Calculations on LiMoS2 in P-1 (element: S, site: S4) with BSE on r²SCAN yield a BSE core-exciton binding energy of the first S K-edge peak of -0.4 eV and a X-ray linear dichroism (XLD) at the sulfur K edge of 0.16 Mb. With DFT-r2SCAN, we obtain for Cu2MgSnTe4 in I-42m a mass per unit volume of 5.40 g cm⁻³, a signed distance to the hull of all other phases (positive above) of 23 meV atom⁻¹ and a cohesive energy of the solid of 3.11 eV atom⁻¹. Calculations on a (111)-oriented surface of Gd3InO6 in Ia-3 with DFT-r2SCAN yield a γ_surf of 0.9 J/m^2. With r²SCAN+U, we obtain for gallium tantalate (GaTaO4) in I41md a mass per unit volume of 8.03 g cm⁻³ and a signed distance to the hull of all other phases (positive above) of 40 meV atom⁻¹. Calculations on Sc4Ir3 in R-3m with r²SCAN+D4 yield a shear modulus G of 54 GPa and an elastic modulus (E) of 144 GPa. Calculations on ErSiO in P-3m1 with r²SCAN+rVV10 yield a formation enthalpy of -2.2 eV atom⁻¹. With r²SCAN+U, we obtain for Ag4Mn3O8 in R32 a highest magnetic moment on any atom of 2.67 μ_B, a magnetization of 0.59 T and a FM stabilisation energy against the most favourable competing order of 5 meV per magnetic atom. Calculations on RuAsTe in P21/c with Boltzmann equation in r²SCAN+rVV10 yield a ratio of coherence conductivity κc to total lattice thermal conductivity κL at 300 K (BTE with the r2SCAN functional) of 0.46 %, an anisotropy factor κ_lat(max)/κ_lat(min) at T = 300 K from the BTE with the r2SCAN meta-GGA of 1.17, a lattice contribution to the thermal conductivity along the least conducting axis at 300 K, calculated by solving the BTE with the r²SCAN functional of 22.07 W m⁻¹ K⁻¹, a mean fractional phonon linewidth at T = 300 K from r²SCAN Boltzmann transport calculations of 0.19 % and a mean phonon thermal conductivity κph at 300 K calculated using r2SCAN with van der Waals corrections of 24.23 W m⁻¹ K⁻¹. Calculations on a (110)-oriented surface of trinickel silicide (Ni3Si) in Pm-3n (nonmagnetic calculation) with DFT-r2SCAN yield a work function Φ of 4.8 eV. With DFT-r2SCAN, we obtain for a (510)-oriented surface of TiW4 in C2/m a work function Φ of 4.7 eV. Calculations on a (210)-oriented surface of ordered Cd0.25Zn0.75Te in P-43m with DFT-r2SCAN yield a γ_surf of 0.4 J/m^2. With DFT-r2SCAN, we obtain for Ba2Mg3F10 in C2/m a shear modulus G of 38 GPa and an elastic modulus (E) of 98 GPa. Calculations on a (211)-oriented surface of RuRh8 in I4/mmm with DFT-r2SCAN yield a γ_surf of 2.6 J/m^2. Calculations on Y2Se2S in Immm with Boltzmann equation in r²SCAN yield a ratio of coherence conductivity κc to total lattice thermal conductivity κL at 300 K (BTE with the r2SCAN functional) of 1.79 %, an anisotropy factor κ_lat(max)/κ_lat(min) at T = 300 K from the BTE with the r2SCAN meta-GGA of 2.32, a lattice contribution to the thermal conductivity along the least conducting axis at 300 K, calculated by solving the BTE with the r²SCAN functional of 4.32 W m⁻¹ K⁻¹, a mean fractional phonon linewidth at T = 300 K from r²SCAN Boltzmann transport calculations of 1.32 % and a directionally averaged lattice thermal conductivity κL at 300 K from the r2SCAN phonon BTE of 7.59 W m⁻¹ K⁻¹. Calculations on Ca5Al2Bi6 in Pbam with r²SCAN+rVV10, quasi-harmonic to first order yield an average linear thermal expansion coefficient from 300 to 1000 K calculated with r2SCAN of 16.5 10⁻⁶/K, an αV BT (300 K, r²SCAN) of 1.80 MPa/K, a r2SCAN Grüneisen parameter γ at 300 K of 1.38 and an αV/3 at 300 K (r2SCAN) of 16.0 10⁻⁶/K. Calculations on a (110)-oriented surface of Zr2Zn in I4/mmm with DFT-r2SCAN yield a work function Φ of 4.1 eV. With DFT-r2SCAN, we obtain for La2Al3Sn in Pmm2 a minimum plasma frequency over all directions of 2.88 eV, an ωp (maximum over directions) of 3.62 eV, an a-axis plasma frequency of 2.88 eV, an ωp (E ∥ b) of 3.62 eV, an unscreened plasma frequency along c of 3.38 eV and an RMS Fermi velocity vF,rms of 5.20 10⁵ m/s. With DFT-r2SCAN, we obtain for Pa3Ni4Si4 in Immm a formation enthalpy of -0.8 eV atom⁻¹. With r²SCAN+rVV10, we obtain for HgGeTe in Imm2 a formation enthalpy of 0.0 eV atom⁻¹. With r²SCAN, quasi-harmonic to first order, we obtain for Y2Ni2Hg in Cmmm an αV/3 at 300 K (r2SCAN) of 13.17 10⁻⁶/K, an average linear thermal expansion coefficient from 300 to 1000 K calculated with r2SCAN of 13.6 10⁻⁶/K, a r2SCAN Grüneisen parameter γ at 300 K of 1.63 and an αV BT (300 K, r²SCAN) of 3.33 MPa/K. With DFT-r2SCAN, we obtain for Li5Cu2Ni3O10 in P-1 a computed lowest direct bandgap of 0.83 eV. With Boltzmann equation in r²SCAN, we obtain for ZnBeSe2 in I-42d a ratio of coherence conductivity κc to total lattice thermal conductivity κL at 300 K (BTE with the r2SCAN functional) of 0.98 %, an anisotropy factor κ_lat(max)/κ_lat(min) at T = 300 K from the BTE with the r2SCAN meta-GGA of 1.02, a lattice contribution to the thermal conductivity along the least conducting axis at 300 K, calculated by solving the BTE with the r²SCAN functional of 17.78 W m⁻¹ K⁻¹, a mean fractional phonon linewidth at T = 300 K from r²SCAN Boltzmann transport calculations of 0.55 %, a directionally averaged lattice thermal conductivity κL at 300 K from the r2SCAN phonon BTE of 17.90 W m⁻¹ K⁻¹ and a mean phonon thermal conductivity κph at 300 K and 20 nm grain size calculated with the r2SCAN functional of 3.52 W m⁻¹ K⁻¹. With Boltzmann equation in the hybrid HSE06, with Zn's mass set to 24.3, we obtain for Zn2InSbN4 in Pmn21 (temperature: 300, mass of: Zn, mass: 24.3) a direction-averaged lattice thermal conductivity κ_lat at 300 K from the HSE06 phonon BTE with one element's atomic mass altered of 45.62 W m⁻¹ K⁻¹, a maximum directional κ_lat at T = 300 K from the phonon BTE with HSE06 force constants and an artificial mass for one element of 55.99 W m⁻¹ K⁻¹, a smallest principal value of the HSE06 BTE lattice thermal conductivity tensor at 300 K with the mass of one element artificially altered of 36.97 W m⁻¹ K⁻¹, a lattice thermal conductivity anisotropy ratio κ_max/κ_min at 300 K (BTE, HSE06, one element's mass changed) of 1.51, a directionally averaged lattice thermal conductivity of the isotopically pure crystal at 300 K from the Boltzmann transport equation using HSE06, with an altered atomic mass for one element of 46.36 W m⁻¹ K⁻¹ and an average phonon linewidth-to-frequency ratio at 300 K from the HSE06 Boltzmann transport equation with the mass of one element altered of 0.61 %. In experiments on TlCuSe2 (I-42d), the volume is 24.81 Å³/atom (diffraction). Calculations on TlCuSe2 in I-42d with r²SCAN+rVV10 yield an average volume per atom of 25 Å³/atom. With r²SCAN+rVV10, we obtain for zinc selenide (ZnSe) in P6222 a phonon thermal conductivity κph in the direction where it is highest, from the Boltzmann equation with r2SCAN at 300 K of 5.93 W m⁻¹ K⁻¹. Calculations on MgGa2Se2S2 in R-3m with r²SCAN+rVV10, averaged at 300 K yield an average effective mass of holes of 2.59 m0. With DFT-r2SCAN, we obtain for sodium orthoplumbate (Na4PbO4) in P-1 a bulk modulus B of 50 GPa. Calculations on SrPtSi in P213 with G₀W₀@r²SCAN yield an inelastic lifetime τ of 2 eV electrons in the G0W0 approximation of 5.8 fs, an electron λ_inel (2 eV, G₀W₀) of 1.9 nm, an electron λ_inel (5 eV, G₀W₀) of 0.8 nm, a τh at 2 eV (G₀W₀) of 6.0 fs and a hole IMFP at 2 eV (G0W0) of 1.7 nm. Calculations on Sr3MoN4 in Pbca with DFT-HSE06 yield a computed lowest direct bandgap of 3.28 eV, a mass per unit volume of 4.68 g cm⁻³ and a signed distance to the hull of all other phases (positive above) of -62 meV atom⁻¹. With DFT-HSE06, we obtain for InSiO3 in P-31m an a-axis lattice thermal conductivity at 300 K (BTE, HSE06) of 30.08 W m⁻¹ K⁻¹, a κph,b (300 K, HSE06 BTE) of 30.08 W m⁻¹ K⁻¹, a HSE06 κph(300 K) along the crystallographic c axis from the Peierls–Boltzmann equation of 19.27 W m⁻¹ K⁻¹, a phonon MFP at 50% of cumulative κL at 300 K from the HSE06 Boltzmann transport equation of 308.4 nm, an isotopically pure mean κL at 300 K (HSE06, BTE) of 26.54 W m⁻¹ K⁻¹ and a τ_4ph⁻¹/τ_tot⁻¹ for heat-carrying phonons at T = 300 K (HSE06, Boltzmann equation) of 3.2 %. With DFT-r2SCAN, we obtain for Ag2SiSe3 in P21/c a mass per unit volume of 5.46 g cm⁻³, a signed distance to the hull of all other phases (positive above) of 18 meV atom⁻¹ and a cohesive energy of the solid of 3.33 eV atom⁻¹. Calculations on 3R-molybdenum disulfide with r²SCAN+rVV10 yield a net magnetization of 0.0 μ_B/atom.